First-principles data

CdZnSi2O6 (space group R3, No. 146), neutral silicon self-interstitial (Si_i), 40-atom supercell by PBEsol -> largest shift of a host atom 0.529 Å
orthorhombic GeS (space group Pnma, No. 62), two-dimensional structure, layer count 4 by HSE06 -> ionization potential 5.27 eV [measured: GeS (orthorhombic (GeS-type, Pnma)): ionisation energy = 5.7 eV (photoemission)]
SrGaGe (space group P-6m2, No. 187) by PBEsol -> computed band gap 0.00 eV
MgPbF4 (space group P4/mmm) by PET-MAD-S 1.6 (machine-learned potential) -> volume 13.4 Å³ per atom
bcc Fe (space group Im-3m), (111) surface, 7.3 Å film by PBE -> mean distance to the nearest neighbour 2.396 Å, distance between the film's outermost nuclei 6.384 Å, shortest distance between two atoms 2.371 Å
Ge4BiSb3Te10 (space group Pm, No. 6) by PBE -> energy of mixing from Ge2Sb2Te5 and Ge2Bi2Te5 in the Cm structure 1.436 meV/atom
2H-ZnSe, (10-10) slab, film 6.9 angstroms in thickness by PBE -> electron affinity 3.72 eV [measured: ZnSe (F-43m): electron affinity = 4.09 eV (300 K)]
GaAlNP (space group P3m1, No. 156), (11-20) slab, film 3.5 angstroms in thickness by r²SCAN -> computed smallest direct gap 2.888 eV
HfZrTi2Si8 (space group Cm, No. 8), titanium-site tantalum (Ta_Ti), 1 in every 4 substituted by PBE -> lattice constant a 7.245 Å, lattice constant b 7.256 Å, lattice constant c 7.336 Å, mean distance from the doped site to its 10 nearest neighbours 2.710 Å, change in volume per atom 0.491 %
HfSiS (space group P4/nmm, No. 129), hafnium-site lead (Pb_Hf), doped at 1 in 8, biaxially strained by -1% in the (001) plane by LAK -> computed gap between filled and empty levels 0.000 eV
GaAlAsSb (space group R3m, No. 160), (11-20) slab, film 4.1 angstroms in thickness by LDA -> mean distance to the nearest neighbour 2.440 Å, distance between the film's outermost nuclei 2.853 Å, shortest distance between two atoms 2.389 Å
HfZrCN (space group P4/mmm, No. 123), (110) slab, film 4.6 angstroms in thickness by PBE (remark: doubtful: the k-mesh, or the interpolation on it, may be too coarse) -> density of states within about 0.2 eV of the Fermi level 0.305 states/eV per atom
C15 CaAl2 (space group Fd-3m, No. 227), aluminum-site germanium (Ge_Al), 1 in every 16 substituted by RPBE+D3 -> substitution energy -0.17 eV
LiCl, (10-10) film, about 14 Å thick, with I for the outermost Cl by PBEsol -> electron affinity 2.33 eV
TiTaSi2 (space group Immm, No. 71), neutral antisite tantalum on the titanium sublattice (Ta_Ti), (010) biaxial strain ε = +1% (indexed on the ordered crystal's axes), 32 atoms per cell, elemental reference states by MACE-MPA-0 (machine-learned potential) -> formation energy 0.66 eV
Al5PAs4 (space group P1), neutral As interstitial, 30-atom cell by PBE+rVV10L -> net spin moment of the cell 1 μB, largest spin moment on one atom 0.258 μB